formula & symmetry & system & observed & theory & remark & result \\
\hline
strontium silver fluoride (SrAg₆F₈) & R3̄, no. 148 & - & - & r2SCAN & without LO-TO splitting & maximum zone-center phonon frequency (no LO-TO splitting) 366 cm⁻¹ \\
indium gallium phosphide (In₂GaP₃) & I4̄m2, no. 119 & -0.75% biaxial strain parallel to (001) & - & PET-OMAD-S (machine-learned potential) & - & cell volume per atom 23.4 A^3/atom \\
Ga₃HfIr₃Mg₃Ti₂ & Imm2, no. 44 & - & - & r2SCAN & doubtful & hole effective mass (harmonic mean over directions) 0.638 m₀ \\
Cd₂STe₃Zn₂ & Pmm2, no. 25 & - & - & Stillinger-Weber (force field) & - & G_Hill 22.15 GPa; isotropic Young's modulus in the Voigt–Reuss–Hill (VRH) scheme 58.15 GPa; Poisson's ratio (Voigt–Reuss–Hill average) 0.313; polycrystalline P-wave velocity 3.816 km s⁻¹; polycrystalline transverse sound velocity 1.992 km s⁻¹; elastic-constant Debye temperature TD 216.9 K \\
TlPbI3 & R-3 & - & TlPbI3 (Cmcm): band gap 2.23 eV (powder, 295 K, diffuse reflectance) & PBEsol & - & calculated band gap 2.17 eV \\
hafnium zirconium carbide (Hf₃ZrC₄) & Pm3̄m, no. 221 & - & - & PET-OMAD-S (machine-learned potential) & - & B0 223 GPa \\
Mg3Pd2In & P4/mmm & - & - & PBEsol & without LO-TO splitting & maximum zone-center phonon frequency (no LO-TO splitting) 287 cm⁻¹ \\
tin hafnium fluoride (SnHfF₆) & Fm3̄m, no. 225 & - & - & PET-MAD-S 1.6 (machine-learned potential) & - & G_Hill 11.43 GPa; isotropic Young's modulus in the Voigt–Reuss–Hill (VRH) scheme 32.41 GPa; C11 129.1 GPa; C12 33.32 GPa; C44 1.66 GPa; Poisson's ratio (Voigt–Reuss–Hill average) 0.417 \\
strontium silver phosphide (SrAgP) & P6₃/mmc, no. 194 & - & - & PBEsol & without LO-TO splitting & maximum zone-center phonon frequency (no LO-TO splitting) 254 cm⁻¹ \\
InOSe₂Y & P4/nmm, no. 129 & - & - & MS1 & - & cell volume per atom 21.4 A^3/atom \\
Ti2Si & Immm & on the lattice of Ti2Ga & - & mBEEF & - & density of states N(E) averaged over approximately EF ± 0.2 eV 0.756 states/eV per atom; mean Fermi speed 3.302 10⁵ m/s \\
intermetallic NbAu₃ & Pmmn, no. 59 & - & - & PET-OMat-S (machine-learned potential) & - & G_Hill 50.03 GPa; isotropic Young's modulus in the Voigt–Reuss–Hill (VRH) scheme 135.8 GPa; Poisson's ratio (Voigt–Reuss–Hill average) 0.357; polycrystalline P-wave velocity 3.754 km s⁻¹; polycrystalline transverse sound velocity 1.772 km s⁻¹; elastic-constant Debye temperature TD 227.3 K \\